ordered Sn$_{0.5}$Ge$_{0.5}$O [Cm] by rev-vdW-DF2 -> lattice constant a 4.878 Å, lattice constant b 4.703 Å, lattice constant c 11.59 Å, density 5.579 g/cm³, mean distance to the nearest neighbour 1.988 Å, β of the conventional cell 90.33 °
tetragonal rutile SnO$_{2}$, biaxial ε$_{∥}$ = +0.8%, (001) plane by PBEsol -> lattice constant a 4.811 Å, lattice constant c 3.199 Å, density 6.759 g/cm³, mean distance to the nearest neighbour 2.073 Å, shortest distance from Sn to its first shell of neighbours 2.073 Å, longest distance from Sn to its first shell of neighbours 2.084 Å [measured: unstrained SnO2 (P42/mnm): density = 6.95 g/cm³ (298 K); unstrained SnO2 (cassiterite, P42/mnm): a = 4.754 Å]
willemite-II Si3N4 [I-43d], at 8 GPa by PBEsol -> lattice constant a 6.394 Å, density 3.564 g/cm³, mean distance to the nearest neighbour 1.732 Å, shortest distance from N to its first shell of neighbours 1.732 Å, longest distance from N to its first shell of neighbours 1.732 Å, change in volume -2.877 % [measured: Si3N4 (β, P63/m) at ambient pressure: density = 3.1 g/cm³ (ceramic, hot-pressed)]
WMoN2 [Pmm2] by PBEsol -> lattice constant a 2.846 Å, lattice constant b 2.852 Å, lattice constant c 4.939 Å, density 12.75 g/cm³, mean distance to the nearest neighbour 2.162 Å, shortest distance from W to its first shell of neighbours 2.148 Å
B2 RuAl [Pm-3m] by PBEsol -> lattice constant a 2.976 Å, density 8.066 g/cm³, mean distance to the nearest neighbour 2.577 Å, shortest distance from Al to its first shell of neighbours 2.577 Å, longest distance from Al to its first shell of neighbours 2.577 Å [measured: a = 2.992 Å (diffraction), density = 7.95 g/cm³ (B2)]
AlBAs$_{2}$ [Cm], biaxial ε$_{∥}$ = +1%, (001) plane by PBEsol -> lattice constant a 14.80 Å, lattice constant b 3.477 Å, lattice constant c 10.73 Å, density 4.092 g/cm³, mean distance to the nearest neighbour 2.148 Å, shortest distance from As to its first shell of neighbours 1.962 Å
R8 Si, biaxial ε$_{∥}$ = +1%, (0001) plane by PBEsol -> lattice constant a 9.462 Å, lattice constant c 5.572 Å, density 2.591 g/cm³, mean distance to the nearest neighbour 2.367 Å, shortest distance from Si to its first shell of neighbours 2.364 Å, longest distance from Si to its first shell of neighbours 2.423 Å [measured: unstrained Si (α): density = 2.33 g/cm³ (298 K)]
HfPtSe$_{4}$ [P-3m1], biaxial ε$_{∥}$ = -1.5%, (0001) plane by rev-vdW-DF2 -> lattice constant a 3.680 Å, lattice constant c 11.68 Å, density 8.358 g/cm³, mean distance to the nearest neighbour 2.590 Å, shortest distance from Pt to its first shell of neighbours 2.516 Å, longest distance from Pt to its first shell of neighbours 2.516 Å
Li$_{3}$AsO$_{4}$ [Pmn2$_{1}$] by PBEsol -> lattice constant a 6.283 Å, lattice constant b 5.398 Å, lattice constant c 4.970 Å, density 3.147 g/cm³, mean distance to the nearest neighbour 1.807 Å, shortest distance from As to its first shell of neighbours 1.722 Å [measured: a = 6.276 Å (powder X-ray diffraction, on the paper's own axes), density = 3.07 g/cm³ (orthorhombic, 288 K)]
PdAuSn$_{8}$ [C222], -3% uniaxial strain parallel to [010] by LDA -> lattice constant a 6.491 Å, lattice constant b 11.10 Å, lattice constant c 6.479 Å, density 8.916 g/cm³, mean distance to the nearest neighbour 2.770 Å, shortest distance from Pd to its first shell of neighbours 2.753 Å
InGa3Al2As6 [P3m1] by r2SCAN -> lattice constant a 4.061 Å, lattice constant c 19.91 Å, density 4.830 g/cm³, mean distance to the nearest neighbour 2.464 Å
ordered Ga$_{0.875}$Al$_{0.125}$N [P3m1] by PBEsol -> lattice constant a 3.173 Å, lattice constant c 20.65 Å, density 5.786 g/cm³, mean distance to the nearest neighbour 1.934 Å
SnSi$_{2}$Ge$_{3}$ [C222] by PBEsol -> lattice constant a 5.729 Å, lattice constant b 17.17 Å, lattice constant c 5.742 Å, density 4.617 g/cm³, mean distance to the nearest neighbour 2.451 Å
Sc2In2Al3N7 [R3m] by r2SCAN -> lattice constant a 3.084 Å, lattice constant c 53.18 Å, density 5.669 g/cm³, mean distance to the nearest neighbour 2.156 Å, shortest distance from N to its first shell of neighbours 2.091 Å, longest distance from N to its first shell of neighbours 2.295 Å
CsGeI$_{2}$Br [Pmmm], -2% uniaxial strain parallel to [100] by PBE -> lattice constant a 4.388 Å, lattice constant b 5.534 Å, lattice constant c 8.254 Å, density 4.467 g/cm³, mean distance to the nearest neighbour 3.141 Å, shortest distance from Br to its first shell of neighbours 2.767 Å
CuAuTe [Cmcm] by PBEsol -> lattice constant a 4.346 Å, density 9.979 g/cm³, mean distance to the nearest neighbour 2.574 Å
PdNi$_{6}$In$_{5}$ [Imm2], biaxial ε$_{∥}$ = +2%, (001) plane by PBEsol -> lattice constant a 5.214 Å, lattice constant b 8.807 Å, lattice constant c 8.723 Å, density 8.562 g/cm³, mean distance to the nearest neighbour 2.559 Å, shortest distance from Ni to its first shell of neighbours 2.524 Å
ordered AlP$_{0.5}$As$_{0.5}$ [R-3m], biaxial ε$_{∥}$ = +2%, (0001) plane by PBE -> lattice constant a 3.709 Å, lattice constant c 17.92 Å, density 3.729 g/cm³, mean distance to the nearest neighbour 2.589 Å, shortest distance from P to its first shell of neighbours 2.567 Å, longest distance from P to its first shell of neighbours 2.567 Å
CaPbSn2O6 [P4/mmm] by PBEsol -> lattice constant a 4.048 Å, lattice constant c 8.100 Å, density 7.264 g/cm³, mean distance to the nearest neighbour 2.184 Å
ordered W$_{0.75}$Mo$_{0.25}$ [P2/m], +1.5% uniaxial strain parallel to [100] by PBEsol -> lattice constant a 2.778 Å, lattice constant b 4.425 Å, lattice constant c 5.201 Å, density 17.09 g/cm³, mean distance to the nearest neighbour 2.718 Å, shortest distance from W to its first shell of neighbours 2.717 Å
RbNaSe [F-43m] by r2SCAN -> lattice constant a 7.548 Å, density 2.895 g/cm³, mean distance to the nearest neighbour 3.268 Å
Hf$_{3}$NbTi$_{2}$C$_{6}$ [C2/m], biaxial ε$_{∥}$ = +1%, (001) plane by PBE -> lattice constant a 16.67 Å, lattice constant b 3.231 Å, lattice constant c 5.514 Å, density 9.401 g/cm³, mean distance to the nearest neighbour 2.251 Å, shortest distance from Ti to its first shell of neighbours 2.218 Å
GaAlO$_{3}$ [Cm], biaxial ε$_{∥}$ = -2%, (001) plane by PBEsol -> lattice constant a 11.80 Å, lattice constant b 2.924 Å, lattice constant c 5.812 Å, density 4.937 g/cm³, mean distance to the nearest neighbour 1.819 Å, shortest distance from O to its first shell of neighbours 1.766 Å
NbMoS$_{4}$ [P-3m1], biaxial ε$_{∥}$ = -1.6%, (0001) plane by r2SCAN+D3(BJ) -> lattice constant a 3.198 Å, lattice constant c 24.55 Å, density 4.844 g/cm³, mean distance to the nearest neighbour 2.423 Å, shortest distance from S to its first shell of neighbours 2.406 Å, longest distance from S to its first shell of neighbours 2.441 Å
CaZn3Cr4O12 [Im-3] by PBE+U -> lattice constant a 7.410 Å
Ti$_{2}$SiPb [P-6m2], biaxial ε$_{∥}$ = -1%, (0001) plane by PBEsol -> lattice constant a 3.436 Å, lattice constant c 7.436 Å, density 7.227 g/cm³, mean distance to the nearest neighbour 2.613 Å, shortest distance from Ti to its first shell of neighbours 2.495 Å, longest distance from Ti to its first shell of neighbours 2.495 Å
HfTi3Si4 [Pmmm] by PBE -> lattice constant a 3.697 Å, lattice constant b 4.365 Å, lattice constant c 7.644 Å, density 5.849 g/cm³, mean distance to the nearest neighbour 2.639 Å, shortest distance from Ti to its first shell of neighbours 2.607 Å
Fe$_{4}$Co$_{3}$Pd [Im-3m], +3% uniaxial strain parallel to [111] by LDA -> lattice constant a 5.674 Å, density 9.220 g/cm³, mean distance to the nearest neighbour 2.436 Å, shortest distance from Fe to its first shell of neighbours 2.436 Å, longest distance from Fe to its first shell of neighbours 2.517 Å, mean transverse strain -0.746 %
ScBi$_{2}$FeO$_{6}$ [R3], biaxial ε$_{∥}$ = -1%, (0001) plane by PBE -> lattice constant a 5.659 Å, lattice constant c 14.50 Å, density 7.615 g/cm³, mean distance to the nearest neighbour 2.068 Å, shortest distance from Fe to its first shell of neighbours 1.974 Å, longest distance from Fe to its first shell of neighbours 2.185 Å
rocksalt KCl by PBEsol -> lattice constant a 6.247 Å, density 2.031 g/cm³, mean distance to the nearest neighbour 3.124 Å [measured: a = 6.29 Å (298 K), density = 1.984 g/cm³ (cubic, specific gravity)]
α-NaOH [Cmcm] by PBE -> lattice constant a 3.436 Å, lattice constant b 11.61 Å, lattice constant c 3.422 Å, density 1.947 g/cm³, mean distance to the nearest neighbour 1.425 Å, shortest distance from Na to its first shell of neighbours 2.335 Å [measured: a = 3.404 Å (alpha, orthorhombic, 300 K, Cmcm setting, synchrotron powder X-ray diffraction, on the paper's own axes), density = 2.03 g/cm³]
TiNbCl$_{6}$ [Fm-3m], under an applied pressure of 2 GPa by PBEsol -> lattice constant a 9.423 Å, density 2.806 g/cm³, mean distance to the nearest neighbour 2.343 Å, shortest distance from Cl to its first shell of neighbours 2.339 Å, longest distance from Cl to its first shell of neighbours 2.373 Å, change in volume -3.090 %